crystal & symmetry & case & expt. & functional & remark & result \\
\hline
yttrium oxyfluoride & Pnma, orthorhombic & promethium dopant on an yttrium site (Pm$_{Y}$) & - & r²SCAN with HSE06 band edges & further charges may be stable; 4f levels left out & transition level above valence band (0/-1) 6.15 eV; transition level below conduction band (0/-1) 0.51 eV; transition level above valence band (-1/-3) 6.24 eV; transition level below conduction band (-1/-3) 0.41 eV; transition level above valence band (-3/-4) 6.38 eV; transition level below conduction band (-3/-4) 0.27 eV \\
TlEuMo2O8 & P4/nnc & (201) surface, ending in O (out of Mo2O2) over O, half a plane of Mo2O2, O, O, TlEu, O, O, O, Mo2O (out of Mo2O2) and O & - & r2SCAN meta-GGA & - & surface energy 0.4 J/m² \\
ScIn(BO$_{3}$)$_{2}$(10$\bar{1}$4) & R$\bar{3}$, rhombohedral & terminated by a half layer of O, with a half layer of O and ScInB$_{2}$O$_{2}$ beneath, from the bulk band edges & - & HSE06 hybrid DFT & - & electron affinity 2.4 eV \\
MgSiAsP & Cc, monoclinic & phosphorus-on-arsenic antisite (P$_{As}$), in the growth limit that most favours this defect & - & r²SCAN with HSE06 band edges & - & formation energy with Fermi level in mid gap 0.02 eV \\
indium monosulfide & R3m, rhombohedral & chlorine dopant on a sulfur site (Cl$_{S}$), 3a position (0, 0, 0.29), optimal growth conditions for forming this defect & - & r²SCAN+rVV10 with HSE06 band edges & further charges may be stable & formation energy with Fermi level at valence band top (charge +1) -0.27 eV; formation energy with Fermi level at valence band top (charge -1) 2.78 eV \\
alpha-niobium dioxide & - & - & volume = 11.68 Å³/atom (diffraction) & r2SCAN meta-GGA & - & volume 12 Å³ per atom \\
Cu2BeSnSe4 & I-4 & (103) surface, ending in half a plane of Sn over Se, from the bulk band edges & - & r2SCAN meta-GGA & - & electron affinity 4.7 eV \\
Sr$_{3}$Ga$_{4}$O$_{9}$ & P$\bar{1}$, triclinic & silicon dopant on a gallium site (Si$_{Ga}$), Wyckoff position 2i (0.25, 0.75, 0.44) & - & r²SCAN with HSE06 band edges & - & transition level above valence band (+1/0) 4.58 eV; transition level below conduction band (+1/0) 0.06 eV \\
beta-gallium oxide & C2/m, monoclinic & iron-germanium pair (Fe$_{Ga}$–Ge$_{Ga}$) & - & HSE06 hybrid DFT & - & transition level above valence band (+2/+1) 0.36 eV; transition level below conduction band (+2/+1) 3.82 eV; transition level above valence band (+1/0) 3.33 eV; transition level below conduction band (+1/0) 0.85 eV \\
indium vanadate-I(110) & - & O-terminated, with O and In beneath, from the bulk band edges & - & HSE06 hybrid DFT & - & ionization potential 7.8 eV \\
As$_{2}$SeS$_{2}$ & P2$_{1}$/c, monoclinic & self-trapped hole polaron & - & r²SCAN+rVV10 & no self-trapped carrier was found & trapping energy 0.00 eV \\
cubic scandium oxide & - & silicon-vacancy pair (Si$_{Sc}$–V$_{Sc}$) & - & HSE06 hybrid DFT & the host may rearrange around Si_Sc–v_Sc(+3); the host may rearrange around v_Sc(+2); a lower state of v_Sc(+2) may be missing & binding energy (positive if they attract) (Fermi level at the host's own trapped hole's level) 0.87 eV \\